compound & symmetry & system & method & remark & result & measured \\
\hline
Ge8 Mo3 Ti1 & Pm, no. 6 & - & AM05 & - & near-Fermi-level density of states (DOS, window half-width ≈ 0.4 eV) 0.365 states/eV per atom & - \\
C1 Mo1 W1 & Pnc2, no. 30 & +1% uniaxial strain parallel to [100] & RPBE & - & near-Fermi-level density of states (DOS, window half-width ≈ 0.4 eV) 0.531 states/eV per atom & - \\
face-centered cubic nickel & - & AFM, alternating (001) planes & PW91 & doubtful & near-Fermi-level density of states (DOS, window half-width ≈ 0.4 eV) 2.107 states/eV per atom & - \\
Se8 Sn1 Ta1 Ti2 & P2/m, no. 10 & 2 GPa & GGA-PBE & doubtful & near-Fermi-level density of states (DOS, window half-width ≈ 0.4 eV) 0.355 states/eV per atom & - \\
Mn1 Pd2 Sb1 & P4/mmm, no. 123 & AFM, alternating (100) planes & AM05 & - & near-Fermi-level density of states (DOS, window half-width ≈ 0.4 eV) 0.609 states/eV per atom; largest on-site spin moment 3.906 μ_B & Mn1 Pd2 Sb1 (Fm-3m): ordered moment = 4.4 μB (for Mn, magnetic and neutron diffraction study) \\
Ca1 Li2 Si1 & Pm$\bar{3}$m, no. 221 & - & TPSS & - & near-Fermi-level density of states (DOS, window half-width ≈ 0.4 eV) 0.446 states/eV per atom & - \\
Cs4 F1 P1 & Pmn2$_1$, no. 31 & +4.5% biaxial (001) strain at constant perpendicular cell length & LDA & - & near-Fermi-level density of states (DOS, window half-width ≈ 0.4 eV) 0.369 states/eV per atom & - \\
Au4 Ni3 & Cm, no. 8 & spin-paired calculation & WC & - & near-Fermi-level density of states (DOS, window half-width ≈ 0.4 eV) 1.371 states/eV per atom; energy with respect to the ferromagnetically initialized state 11.62 meV per Ni atom & - \\